compound & space group & system & functional & result & experiment \\
\hline
Cu2GePd3 & Cmmm, no. 65 & - & DFT-r2SCAN & a-axis lattice constant 4.033 angstrom; b-axis length 11.81 angstrom; cell length c 3.450 angstrom; ρ_calc 10.49 g/cm³; average distance from each atom to its closest neighbor 2.595 angstrom; shortest Ge–X distance (X in the first shell) 2.579 angstrom & - \\
CuORb & Cmcm, no. 63 & - & DFT-HSE06 & frequency of the highest optical mode at Γ in the computed cell 618.6 1/cm & - \\
Ga3AlP4 & R3m & - & PET-OMAD-S+D3(BJ) (machine-learned potential) & frequency of the lowest Γ-point optical mode (negative values denote imaginary frequencies) 59.20 1/cm; directionally averaged lattice thermal conductivity κL at 300 K 48.83 W/mK; phonon thermal conductivity perpendicular to the c-axis at 300 K 54.14 W/mK; isotropic average of the lattice thermal conductivity tensor at 300 K in the absence of isotopic disorder 50.94 W/mK & - \\
AgAlS2 & P3m1, no. 156 & +1.5% (0001) biaxial strain & DFT-r2SCAN & average volume per atom 18.8 Å³ per atom & unstrained AgAlS2 (P3m1): volume = 18.14 Å³/atom (diffraction) \\